{"formula": "Ge4RuCo4Ni", "sg": "P4/mmm", "xc": "PET-OMat-S (machine-learned potential)", "remark": "without LO-TO splitting", "ω_max(Γ) [cm^-1]": 256}
{"formula": "CaTiMnP2", "sg": "I-4m2", "xc": "GGA-PBEsol", "net magnetization [μ_B/atom]": 0.36}
{"formula": "Mg3Cd2HgSe6", "sg": "P3m1", "xc": "HSE", "theoretical minimum direct energy gap [eV]": 1.614, "direction-averaged hole mass m_h (harmonic mean) [m_e]": 0.398}
{"formula": "ZrNbN", "sg": "P4/nmm", "xc": "GGA-PBEsol", "theoretical energy gap [eV]": 0.00}
{"formula": "NiCo", "sg": "Pmma", "case": "at 9 GPa", "xc": "GGA-PBEsol", "a-axis lattice constant [angstrom]": 3.930, "unit-cell parameter b [angstrom]": 2.407, "c [angstrom]": 4.236, "volumetric mass density [g/cm³]": 9.747, "⟨d_NN⟩ [angstrom]": 2.394, "⟨d_NN⟩ (Co site, 12-fold coordination) [angstrom]": 2.420}
{"formula": "Sn2Ge5Te7", "sg": "R-3m", "case": "+1% uniaxial strain along [0001]", "xc": "GGA-PBEsol", "E_strain [meV/atom]": 0.502, "uniaxial stress (+ tensile, − compressive) [GPa]": 0.580}
{"formula": "PrAg7O12", "sg": "Im-3", "case": "+0.75% uniaxial strain along [110]", "xc": "r²SCAN", "volumetric mass density [g/cm³]": 7.451, "⟨d_NN⟩ [angstrom]": 2.085, "shortest Pr–neighbor distance in the first coordination shell [angstrom]": 2.699, "largest Pr–ligand distance in the first coordination shell [angstrom]": 2.717, "mean lateral strain ε_lat [%]": -0.279}
{"formula": "Ba3CaLa2N4", "sg": "Pm", "case": "at 1.5 GPa", "xc": "r²SCAN", "volume per atom [Å³ per atom]": 25.1}
{"formula": "TiMnFe2Ir2Al2", "sg": "P-4m2", "xc": "SevenNet-l3i5 (machine-learned potential)", "formation energy per atom [eV/atom]": -0.57}
{"formula": "Pb3Sn3Se4Te2", "sg": "C2/m", "case": "+6.75% shear strain between [010] and [001]", "xc": "r²SCAN", "⟨d_NN⟩ [angstrom]": 3.064, "shortest Pb–neighbor distance in the first coordination shell [angstrom]": 3.017, "largest Pb–ligand distance in the first coordination shell [angstrom]": 3.180}
{"formula": "Pb2Mg2SSe3", "sg": "P4mm", "case": "-1.5% biaxial strain in the (110) plane", "xc": "r²SCAN", "direction-averaged hole mass m_h (harmonic mean) [m_e]": 0.328, "E_strain [meV/atom]": 4.895, "average in-plane stress (tensile positive) [GPa]": -2.167}
{"formula": "TaCr4Al3", "sg": "P4/mmm", "xc": "GGA-PBEsol", "second-order elastic constant C13 [GPa]": 94.68, "second-order elastic constant C33 [GPa]": 227.0, "second-order elastic constant C44 [GPa]": 116.6, "largest single-site spin moment (m_max) [μ_B]": 2.526, "ν_VRH": 0.235, "longitudinal wave velocity of the polycrystalline aggregate [km s⁻¹]": 6.279}
{"formula": "LuNi2Si3", "sg": "I4/mmm", "xc": "r²SCAN", "volume per atom [Å³ per atom]": 14.6}
{"formula": "Sn2Re2Se5Te3", "sg": "P3m1", "xc": "rev-vdW-DF2", "DOS near E_F (about ±0.4 eV) [states/eV per atom]": 0.605}
{"formula": "MgHg3Se2Te2", "sg": "Cmm2", "case": "on the lattice of MgCd3Se2Te2", "xc": "r²SCAN", "median photon energy hν for optical transitions [eV]": 3.153}
{"formula": "MgCu2SiSSe3", "sg": "Cm", "case": "-1.6% biaxial strain in the (001) plane", "xc": "DD-r2SCANH", "theoretical minimum direct energy gap [eV]": 2.512}
{"formula": "NbMoSe4", "sg": "P-3m1", "case": "-2% uniaxial strain along [11-20]", "xc": "r2SCAN+D3(BJ)", "volume per atom [Å³ per atom]": 21.0}
{"formula": "PdPt4", "sg": "C2/m", "case": "at 12 GPa", "xc": "r²SCAN", "a-axis lattice constant [angstrom]": 9.111, "unit-cell parameter b [angstrom]": 2.743, "c [angstrom]": 6.721, "volumetric mass density [g/cm³]": 20.15, "⟨d_NN⟩ [angstrom]": 2.727, "shortest Pd–neighbor distance in the first coordination shell [angstrom]": 2.736}
{"formula": "h-TiAl2", "xc": "EAM (force field)", "volume per atom [Å³ per atom]": 17.1, "experimental value": "volume 16.09 Å³/atom (diffraction)"}
{"formula": "Sn5C4Si3", "sg": "P3m1", "xc": "r²SCAN", "volume per atom [Å³ per atom]": 17.8}
{"formula": "SnPbMg2Se2Te2", "sg": "P3m1", "case": "-3% biaxial strain in the (0001) plane, other dimensions held", "xc": "TASK", "direction-averaged hole mass m_h (harmonic mean) [m_e]": 0.591, "median photon energy hν for optical transitions [eV]": 5.013}
{"formula": "TlAgMnSnCl6", "sg": "R3", "xc": "r²SCAN", "direction-averaged hole mass m_h (harmonic mean) [m_e]": 0.870, "largest single-site spin moment (m_max) [μ_B]": 4.509, "median photon energy hν for optical transitions [eV]": 6.849}
{"formula": "RaPbCl6", "sg": "R-3", "xc": "GGA-PBEsol", "volume per atom [Å³ per atom]": 27.0}
{"formula": "TiNbNi2Zn2", "sg": "P-3m1", "case": "-0.75% biaxial strain in the (0001) plane", "xc": "r²SCAN", "DOS near E_F (about ±0.2 eV) [states/eV per atom]": 0.450, "E_strain [meV/atom]": 1.969, "average in-plane stress (tensile positive) [GPa]": -2.804}